Computed values

## orthorhombic ordered In₀.₅Ga₀.₅Sb (010) (space group Pmc2₁), film 7.7 angstroms in thickness
MS2 results
valence band maximum below the vacuum level: 4.61 eV

## germanium(II) telluride, two-dimensional structure
HISS results
remark: doubtful
valence band maximum below the vacuum level: 6.07 eV

## orthorhombic HgZn₂SSe₂ (010) (space group Imm2), film 6.1 angstroms in thickness
HISS results
valence band maximum below the vacuum level: 6.19 eV

## monoclinic Mg₂ZrO₄ (010) (space group C2/m), film 8.3 angstroms in thickness
HSE06 results
valence band maximum below the vacuum level: 5.32 eV

## hexagonal cadmium monoxide (0001) (space group P6₃/mmc), film 7.1 angstroms in thickness
r2SCAN results
valence band maximum below the vacuum level: 5.43 eV

## trigonal GaAl₃As₃Sb (11-20) (space group P3m1), film 6.1 angstroms in thickness
HSE06 results
valence band maximum below the vacuum level: 5.61 eV

## cubic CoAsTe (001) (space group P2₁3), film 5.9 angstroms in thickness
LDA results
valence band maximum below the vacuum level: 4.82 eV

## monoclinic InGa₂P₂Sb (010) (space group Cm), film 6.2 angstroms in thickness
r2SCAN results
valence band maximum below the vacuum level: 5.32 eV

## KLiS, (100)-oriented film, thickness of about 13 Å, with substitution of the outermost K by Cs
HSE06 results
valence band maximum below the vacuum level: 4.03 eV

## monoclinic hafnium pentatelluride (space group Cm), two-dimensional structure, 2-layer slab
HSE06+D3 results
valence band maximum below the vacuum level: 4.97 eV

## titanium(IV) oxide-II (110), film 10.5 angstroms in thickness
vdW-DF-C09 results
valence band maximum below the vacuum level: 7.16 eV
experiment: TiO2 (P42/mnm): ionisation energy = 8.2 eV ((110) face)

## orthorhombic silver thioaluminate (010) (space group Pna2₁), film 11.8 angstroms in thickness
LDA results
valence band maximum below the vacuum level: 6.30 eV